How well do first-principles methods describe ThHg3 (P63/mmc)?

Lattice constant c
- calculated, r2SCAN: 4.971 Å
- expt.: 4.902 Å (Ni3Sn type)

Lattice constant a
- calculated, r2SCAN: 6.799 Å
- expt.: 6.716 Å (Ni3Sn type)

Volume
- calculated, PBEsol: 23.96 Å³/atom
- calculated, r2SCAN: 24.87 Å³/atom
- expt.: 23.94 Å³/atom (diffraction)